Simulation summary

As measured, AlAgS2 (I-42d) has a band gap of 3.13 eV (single crystal, room-temperature gap).
Q: What does ωB97X give for AlAgS₂ (P4̄m2)?
A: The calculated bandgap energy is 7.56 eV.

Task: estimate the HISS result for GaInCu₂O₄ (P6̄m2).
Answer: calculated bandgap energy 2.71 eV

Q: What does GW (G₀W₀@r²SCAN) give for LiNaAl2S4 (I-4)?
A: The calculated bandgap energy is 5.68 eV.

Q: What does HSE06 hybrid DFT give for Cd₂SSe (I4₁/amd)?
A: The calculated bandgap energy is 0.65 eV.

Q: What does HSE06 hybrid DFT give for Ga₂InScN₄ (C2/m) (on the lattice of ScInAl2N4)?
A: The calculated bandgap energy is 2.98 eV.

Task: estimate the HSEsol result for SnCsSb (P3m1).
Answer: calculated bandgap energy 0.40 eV

As measured, GaSb (cubic, F-43m) has a band gap of 0.72 eV (300 K).
Q: What does vdW-DF-C09 give for GaSb (Fm-3m)?
A: The calculated bandgap energy is 0.00 eV.

Task: estimate the HISS+SOC result for Al₇Ni (C2/m).
Answer: calculated bandgap energy 0.00 eV